Simulation summary

Task: estimate the MACE-MPA-0+D3(BJ) (machine-learned potential) result for Cs3Au2Cl (space group Immm, No. 71) (remark: without LO-TO splitting).
Answer: highest optical phonon frequency at Γ 119 1/cm

Task: estimate the HSE06 result for Ba2AgO2F (space group R-3m, No. 166) (remark: without LO-TO splitting).
Answer: highest optical phonon frequency at Γ 534 1/cm

Experimentally, CdS (F-43m) has a highest zone-centre phonon of 246 cm⁻¹ (film, 4.1 nm, 100 K, in situ resonant Raman).
Q: What does PBEsol give for hawleyite (CdS) (+1.6% uniaxial strain parallel to [111]) (remark: without LO-TO splitting)?
A: The highest optical phonon frequency at Γ is 230 1/cm.

Q: What does r2SCAN give for BaCaAg2Te2F2 (space group P4mm, No. 99) (remark: without LO-TO splitting)?
A: The highest optical phonon frequency at Γ is 261 1/cm.